Computed values

Calculations on VRuIr2O8 [Immm] with LDA+U yield an average DOS within approximately ±0.4 eV of the Fermi level of 0.486 states/eV per atom, a spin polarization around the Fermi energy of -4.92 % and a largest local magnetic moment (spin contribution) of 1.183 μ_B. Calculations on NbMoS4 [Pm, no. 6] with LDA (VWN) yield an average DOS within approximately ±0.4 eV of the Fermi level of 0.539 states/eV per atom. With HSE06 hybrid DFT, we obtain for TaNbCo4Al6 [I4/mmm] an average DOS within approximately ±0.4 eV of the Fermi level of 0.313 states/eV per atom, a highest zone-center phonon frequency of the computed cell of 423.5 cm^-1 and a formation energy referenced to the P4/mmm phases of NbCo2Al3 and TaCo2Al3 of 1.564 meV atom⁻¹. Calculations on fluorite-type NiSi2 with LAK yield an average DOS within approximately ±0.4 eV of the Fermi level of 0.265 states/eV per atom. With DFT (PBEsol), we obtain for Ti2C [Fd-3m, no. 227] an average DOS within approximately ±0.4 eV of the Fermi level of 0.528 states/eV per atom, a G_Hill of 84.91 GPa, a VRH Young's modulus of 214.1 GPa, a c11 of 215.9 GPa, a c12 of 115.6 GPa and a c44 of 120.8 GPa. With r2SCAN+SOC, we obtain for Hg7STe6 [R-3m, no. 166] (remark: doubtful) an average DOS within approximately ±0.4 eV of the Fermi level of 0.465 states/eV per atom. Calculations on ScNi2Si2 [I4/mmm, no. 139] with OFR2 yield an average DOS within approximately ±0.4 eV of the Fermi level of 0.653 states/eV per atom. Calculations on CdInPd3Si [R3m, no. 160] with r2SCAN meta-GGA yield an average DOS within approximately ±0.4 eV of the Fermi level of 0.399 states/eV per atom and a highest zone-center phonon frequency of the computed cell of 404.4 cm^-1. Calculations on Ta2CoRu5 [I4/mmm, no. 139] with HSE06 hybrid DFT yield an average DOS within approximately ±0.4 eV of the Fermi level of 0.804 states/eV per atom, a G_Hill of 140.4 GPa, a VRH Young's modulus of 365.4 GPa, a highest zone-center phonon frequency of the computed cell of 252.0 cm^-1, a formation energy referenced to the Pm-3m phases of TaCo3 and TaRu3 of 30.27 meV atom⁻¹ and a VRH Poisson's ratio of 0.301. With AM05, we obtain for ZnCdCu4O6 [Pmm2] an average DOS within approximately ±0.4 eV of the Fermi level of 0.325 states/eV per atom. With r2SCAN meta-GGA, we obtain for BaAg2 [P6/mmm, no. 191] an average DOS within approximately ±0.4 eV of the Fermi level of 0.423 states/eV per atom. Calculations on CrRu3 [Pm-3m, no. 221] with r2SCAN meta-GGA yield an average DOS within approximately ±0.4 eV of the Fermi level of 1.088 states/eV per atom. With PBEsol+SOC, we obtain for VAu4 [C2/m, no. 12] an average DOS within approximately ±0.4 eV of the Fermi level of 0.764 states/eV per atom, a largest local magnetic moment (spin contribution) of 1.916 μ_B and a magnitude of the largest atomic orbital magnetic moment of 0.086 μ_B. In the lab, VAu4 (I4/m) shows an ordered moment of 1 μB (for V, pulsed-field magnetization). With TM, we obtain for CuAl2-type Fe2B an average DOS within approximately ±0.4 eV of the Fermi level of 0.675 states/eV per atom, a spin polarization around the Fermi energy of -18.78 % and a largest local magnetic moment (spin contribution) of 2.011 μ_B. In the lab, it shows an ordered moment of 1.9 μB (tetragonal CuAl2-type, for Fe). Calculations on Ru2AlSn [P4/mmm, no. 123] with r2SCAN meta-GGA yield an average DOS within approximately ±0.4 eV of the Fermi level of 0.452 states/eV per atom, a G_Hill of 117.3 GPa, a VRH Young's modulus of 298.0 GPa, a highest zone-center phonon frequency of the computed cell of 285.7 cm^-1, a formation energy referenced to the Pm-3m phases of RuAl and RuSn of -5.134 meV atom⁻¹ and a VRH Poisson's ratio of 0.270. Calculations on FeIr3 [P4/mmm, no. 123] (+1.5% biaxial strain in the (001) plane) with vdW-DF-C09 yield an average DOS within approximately ±0.4 eV of the Fermi level of 1.089 states/eV per atom and a largest local magnetic moment (spin contribution) of 2.351 μ_B. Calculations on BaLaAu4 [Cmmm] with vdW-DF yield an average DOS within approximately ±0.4 eV of the Fermi level of 0.585 states/eV per atom. With DFT-LDA, we obtain for BaCa3Zn4Ge4 [C2/m, no. 12] (-2.4% uniaxial strain along [001]) an average DOS within approximately ±0.4 eV of the Fermi level of 0.278 states/eV per atom. Calculations on MgCd2Ge3As6 [C2] with optB86b-vdW yield an average DOS within approximately ±0.4 eV of the Fermi level of 0.217 states/eV per atom. With HSE06+D3(BJ), we obtain for HfTa2Pt2S10 [C2/m, no. 12] (+0.75% biaxial strain in the (100) plane) an average DOS within approximately ±0.4 eV of the Fermi level of 0.231 states/eV per atom, a strain energy of 1.109 meV atom⁻¹ and an average in-plane stress (tensile positive) of 1.206 GPa. With r2SCAN+SOC, we obtain for Pd9AgAu2 [P-3m1, no. 164] an average DOS within approximately ±0.4 eV of the Fermi level of 1.152 states/eV per atom and a formation energy referenced to the Pm-3m phases of Pd3Ag and Pd3Au of -2.912 meV atom⁻¹. Calculations on Ti3MoGe2 [P2/m, no. 10] with DFT (PBEsol) yield an average DOS within approximately ±0.4 eV of the Fermi level of 0.687 states/eV per atom. Calculations on ZrV2Mo3 [P2/m] with HSE06 hybrid DFT yield an average DOS within approximately ±0.4 eV of the Fermi level of 0.768 states/eV per atom and a highest zone-center phonon frequency of the computed cell of 286.8 cm^-1. With OFR2, we obtain for AlSnCu [Ima2, no. 46] an average DOS within approximately ±0.4 eV of the Fermi level of 0.315 states/eV per atom.